GGA-PBEsol run on Co1 Cu1 (No. 65), at p = 20 GPa finished: mean atomic volume = 10.1 Å^3/atom
SevenNet-0 (machine-learned potential) run on Mg5 O6 Sn1 (No. 8) finished: B0 = 74 GPa
GGA-PBE run on Hf3 Se5 Te1, two-dimensional (2D) nanosheet, biaxially strained in plane by -2.4% finished: total energy per atom referenced to zero strain = 12.03 meV atom⁻¹, mean in-plane stress (σxx + σyy)/2 (negative in compression) = -1.872 N/m
r2SCAN+rVV10 run on InAl2N3 (Cmc21), +1.5% uniaxial strain along [001], other dimensions held finished: conduction-band effective mass = 0.25 m_e
PET-MAD-S 1.6 (machine-learned potential) run on Al1 Ga1 In1 N3 (No. 44) finished: formation energy per atom = -0.42 eV/atom
GGA-PBE run on Fe3TlSe3 (P63/m) finished: ρ = 6.948 g/cm^3, average nearest-neighbor distance ⟨dNN⟩ = 2.568 angstrom, length of lattice vector a = 8.951 angstrom, unit-cell parameter c = 4.195 angstrom, ⟨dNN⟩ (Se site, 4-fold coordination) = 2.467 angstrom
LDA run on Sr2TiSnO6 (P4mm), +2.25% biaxial strain in the (001) plane finished: mean atomic volume = 12.6 Å^3/atom
r2SCAN+rVV10 run on cubic perovskite SrRuO3 finished: electronic density of states near the Fermi level (within about 0.2 eV) = 0.240 states/eV per atom, degree of spin polarisation around EF = -58.45 %, maximum site-projected spin moment = 1.636 Bohr magnetons [experiment: SrRuO3 (Pnma): ordered moment 1.4 μB (for Ru, neutron powder diffraction)]
GGA-PBE run on Zr2TiSiO8 (Cmmm), -3% uniaxial strain along [100] finished: total energy per atom referenced to zero strain = 11.13 meV atom⁻¹, σ (uniaxial, tension positive) = -10.70 GPa
Tersoff (force field) run on Ge1 Si1 (No. 187), biaxial ε∥ = -0.5%, (10-10) plane finished: total energy per atom referenced to zero strain = 0.626 meV atom⁻¹, half-trace of the in-plane stress tensor (compression negative) = -0.949 GPa
GFN1-xTB (tight binding) run on Co3Ni2Si10 (R-3m), -1.5% biaxial strain in the (11-20) plane finished: total energy per atom referenced to zero strain = 3.928 meV atom⁻¹, half-trace of the in-plane stress tensor (compression negative) = -3.122 GPa
r²SCAN run on TaVO5 (Cmmm) finished: length of lattice vector a = 7.278 angstrom, lattice constant b = 9.161 angstrom, unit-cell parameter c = 7.177 angstrom, ρ = 4.329 g/cm^3, average nearest-neighbor distance ⟨dNN⟩ = 1.827 angstrom, minimum first-shell coordination distance d_min of O = 1.782 angstrom